Simulation summary

At the r²SCAN+rVV10 level, Rb2Sc2SnSe5 (space group P21/m) shows a formation energy of -1.55 eV/atom. At the r²SCAN+U level, orthorhombic Ba₂MnGaO₅ (space group Imma) shows a formation energy of -2.56 eV/atom. At the HSE06 hybrid DFT level, LiY3As2Se2 (space group R-3m) shows a net magnetic moment of 0.00 μB/atom. At the r2SCAN meta-GGA level, hexagonal BiF₃ (space group P6₃/m) shows a calculated band gap of 5.36 eV. At the HSE06 hybrid DFT level, rhombohedral K₄Ag₂Te (space group R3̄m) shows a net magnetic moment of 0.00 μB/atom. At the DFT-LDA level, tetragonal Pt₂GaI₇ (space group I4₁) (compare: mixture) shows a volume in LDA of 35.43 Å³ per atom and a formation energy in LDA of -0.162 eV per atom. At the r2SCAN meta-GGA level, tetragonal Ba₃Zr₃O₆N₂ (space group P4/mmm) shows a density of 5.95 g/cm³, an energy above competing phases of 62 meV/atom and a cohesive energy of 6.50 eV/atom. At the DFT (PBE) level, B19 TiPd (space group Pmma) shows a density of 8.14 g/cm³, an energy above competing phases of 3 meV/atom, a cohesive energy of 5.04 eV/atom and a states at Fermi level of 1.17 per eV per atom. According to r2SCAN meta-GGA, PbFCl-type CaClF has a formation energy of -3.52 eV/atom. At the r²SCAN+rVV10 level, rhombohedral Zr₂CCl₂ (space group R3̄m) shows a calculated band gap of 0.00 eV. According to r2SCAN meta-GGA, monoclinic H₂SO₄ (space group C2/c) has a volume of 11.1 Å³/atom. As measured, it has a volume of 11.15 Å³/atom (diffraction). At the HSE06 hybrid DFT level, hexagonal KLiBe₂As₂ (space group P6₃/mmc) shows a calculated least direct gap of 2.22 eV. At the r2SCAN meta-GGA level, tetragonal TaMo₂Si₆ (space group I4/mmm) shows a density of 7.28 g/cm³, an energy above competing phases of 33 meV/atom, a cohesive energy of 5.68 eV/atom and a states at Fermi level of 0.18 per eV per atom. At the DFT (PBE) level, hexagonal YMgPd (space group P6̄2m) shows a volume of 21.9 Å³/atom. At the r2SCAN meta-GGA level, cubic RbNa₂As (space group Fm3̄m) shows a formation energy of -0.47 eV/atom. According to r²SCAN+U, orthorhombic CaMn₂PdO₆ (space group Cmmm) has a density of 5.47 g/cm³. At the PBEsol, harmonic level, Li4BaTe3 (space group P4/mmm) (element: Ba) shows a root-mean-square displacement of Ba along one axis at 298 K by PBEsol of 0.145 Å. At the r²SCAN+U level, monoclinic Ni₂Fe₃F₁₂ (space group P2) shows a volume of 11.7 Å³/atom. According to r²SCAN+U, triclinic LiFeCrVO₇ (space group P1) has a net magnetic moment of 0.00 μB/atom. According to optB86b-vdW, SnIr4Te7 (space group R3) has a density of 10.83 g/cm³, an energy above competing phases of 19 meV/atom and a states at Fermi level of 0.57 per eV per atom. According to r²SCAN+U+rVV10, CrWCl6 (space group R3) has a density of 3.98 g/cm³ and an energy above competing phases of 3 meV/atom. At the RPBE level, hexagonal CoH₃TeO₆ (space group P6₃) (compare: mixture) shows a volume in RPBE of 10.25 Å³ per atom and a formation energy in RPBE of -0.780 eV per atom. According to r²SCAN+U, monoclinic Rb₂TiVF₆ (space group C2/m) has a formation energy of -3.06 eV/atom. At the r²SCAN+D4 level, triclinic N₂S₃Cl (space group P1̄) shows a calculated band gap of 1.34 eV. At the PBEsol+DMFT at 600 K, paramagnetic level, double perovskite La₂MnTiO₆ (double counting: following, kelvin: 600) shows a gap of the paramagnet by DMFT of 2.9 eV, a paramagnet's largest lasting local moment along one axis by DMFT of 4.8 μB and a largest instantaneous local moment along one axis by DMFT of 4.80 μB. At the r²SCAN+U level, Mn2CrCl6 (space group C2/m) shows an energy above competing phases of 15 meV/atom. According to r2SCAN meta-GGA, tetragonal ScOs₂Ga₅ (space group I4/mmm) has a net magnetic moment of 0.00 μB/atom. At the r2SCAN meta-GGA level, ScCo4Pd (space group P63mc) shows a formation energy of -0.23 eV/atom. According to r2SCAN meta-GGA, trigonal Hf₅Zr₄C (space group P3̄m1) has a formation energy of -0.16 eV/atom. At the r²SCAN+rVV10 level, rhombohedral AgMnCl₃ (space group R3c) shows a calculated band gap of 3.29 eV. At the HSE06 hybrid DFT level, tetragonal RbPb₂AuO₄ (space group P4mm) shows a volume of 27.5 Å³/atom. According to HSE06 hybrid DFT, LiLuTe2 (space group P-3m1) has a calculated least direct gap of 2.74 eV.